Computed values

Within HSE06, ZnTl2 (I4/mcm) (on the lattice of ZnIn2) (remark: without LO-TO splitting) is found to have a highest zone-center phonon frequency of 158 cm⁻¹. Within r2SCAN, Sn3C6Si (R3m) (remark: without LO-TO splitting) is found to have a highest zone-center phonon frequency of 1046 cm⁻¹. Ga5P2As2Sb (R3m) was studied in GFN1-xTB (tight binding), where its shear modulus (Hill average) equals 26.85 GPa, its Young's modulus (Hill average) equals 70.22 GPa, its elastic constant C11 equals 99.03 GPa, its elastic constant C12 equals 47.15 GPa, its elastic constant C13 equals 34.19 GPa and its elastic constant C33 equals 119.1 GPa. copper trifluoride (CuF3) (P6322) (-3% biaxial (10-10) strain at constant perpendicular cell length) was studied in r2SCAN (remark: without LO-TO splitting), where its highest zone-center phonon frequency equals 579 cm⁻¹. ZnCd3Te4 (R3m) was studied in r2SCAN, where its volume equals 34 Å³ per atom. TiCo2Ge (Fm-3m) (-1% equibiaxial strain in (110)) was studied in mTASK, where its net magnetic moment equals 0.5 μB per atom. Experiment gives unstrained TiCo2Ge (L2_1 Heusler, Fm-3m) a saturation moment per atom of 0.485 μB (5 K, SQUID magnetometry). TiZnIn2 (P4/mmm) was studied in r2SCAN, where its volume equals 19 Å³ per atom. AlBN2 (R3m) (+2% equibiaxial strain in (0001)) was studied in r2SCAN, where its lowest optical phonon at the zone centre (negative if imaginary) equals 314.5 cm⁻¹. corundum divanadium trioxide was studied in PBEsol+SOC, where its net magnetic moment equals 0.4 μB per atom. YAu2As2 (P-3m1) was studied in r2SCAN, where its resistivity times mean free path, ρλ (along c) equals 15.06 10⁻¹⁶ Ω m². TaCu2 (P63/mmc) was studied in PET-OMat-S (machine-learned potential) (remark: without LO-TO splitting), where its highest zone-center phonon frequency equals 229 cm⁻¹. Within r2SCAN-L, TiBiS2 (P-6m2) is found to have a density of states within about 0.2 eV of the Fermi level of 0.324 states/eV per atom, a mean Fermi velocity of 6.328 10⁵ m/s, a spin polarisation near the Fermi level of 1.10 % and a largest spin moment on one atom of 0.679 μB. Tl3TaTe4 (I-43m) was studied in PET-OMat-S (machine-learned potential), where its longitudinal speed of sound in a polycrystal equals 1.643 km/s, its transverse speed of sound in a polycrystal equals 0.637 km/s and its elastic Debye temperature equals 64.13 K. D022 VAl3 (I4/mmm) (-0.8% uniaxial strain along [100]) was studied in LDA, where its density of states within about 0.2 eV of the Fermi level equals 0.247 states/eV per atom, its mean Fermi velocity equals 2.018 10⁵ m/s, its energy relative to the unstrained cell equals 0.561 meV/atom and its uniaxial stress, positive in tension equals -1.580 GPa. Within mBEEF, Sr3Zn3BiAs2H3 (R3) (external pressure of 10 GPa) is found to have a volume of 17 Å³ per atom. Ni3Pd (Pm-3m) (cell parameters taken from Ni3Fe) was studied in AM05+SOC, where its density of states within about 0.2 eV of the Fermi level equals 1.603 states/eV per atom, its largest spin moment on one atom equals 0.682 μB and its largest orbital moment on one atom, in size equals 0.050 μB. Ru3As2 (P-3m1) was studied in LDA, where its density of states within about 0.2 eV of the Fermi level equals 0.658 states/eV per atom. CaIn2S3O (Cm) was studied in r2SCAN, where its shear modulus (Hill average) equals 32.67 GPa, its Young's modulus (Hill average) equals 83.18 GPa, its Poisson's ratio (Hill average) equals 0.273, its longitudinal speed of sound in a polycrystal equals 4.950 km/s and its transverse speed of sound in a polycrystal equals 2.767 km/s. YAg2Zn2 (I4/mmm) was studied in HSE06, where its lowest optical phonon at the zone centre (negative if imaginary) equals 89.08 cm⁻¹. Within GAM, CaCu2Al3 (P6/mmm) is found to have a formation energy of 0.0 eV per atom. Within MACE-MPA-0 (machine-learned potential), YHfInGa (F-43m) is found to have a volume of 23 Å³ per atom. Within HSE06, Ca4Bi6O13 (Amm2) (external pressure of 5 GPa) is found to have a volume of 15 Å³ per atom. Within r2SCAN, RbKHgSe (I-4m2) is found to have a highest zone-centre vibration of the computed cell of 113.7 cm⁻¹. silicon(IV) selenide (SiSe2) (I-42d) was studied in PBEsol, where its formation energy equals -0.4 eV per atom. In experiments on SiSe2 (Ibam), the formation enthalpy is -180 kJ/mol, or -0.61 eV/atom (298 K, thermochemical tables). Ru3Si (Fm-3m) was studied in r2SCAN, where its net magnetic moment equals 0.8 μB per atom. InGa2Al (R-3m) was studied in PBEsol, where its volume equals 19 Å³ per atom. Within r2SCAN+rVV10, Mn4S3Se (Cm) (remark: not the ground state) is found to have a formation energy of -1.0 eV per atom. AgCoP (F-43m) (on the lattice of RhCoP) was studied in r2SCAN+rVV10, where its density of states within about 0.2 eV of the Fermi level equals 0.398 states/eV per atom, its mean Fermi velocity equals 6.098 10⁵ m/s, its spin polarisation near the Fermi level equals 6.44 % and its largest spin moment on one atom equals 1.140 μB. Within r2SCAN, barium hexafluorostannate (BaSnF6) (R-3) is found to have a formation energy of -3.4 eV per atom. Be4ZnSe5 (I-4m2) was studied in PBEsol (remark: without LO-TO splitting), where its highest zone-center phonon frequency equals 587 cm⁻¹. Al4PAs2Sb (P-4m2) was studied in WC, where its volume equals 24 Å³ per atom. fluorite-type PtSn2 (Fm-3m) (+1% biaxial strain in the (111) plane) was studied in PET-OMAD-S (machine-learned potential), where its volume equals 22 Å³ per atom. Experimentally, unstrained PtSn2 (Fm-3m) has a volume of 22.19 Å³/atom (diffraction).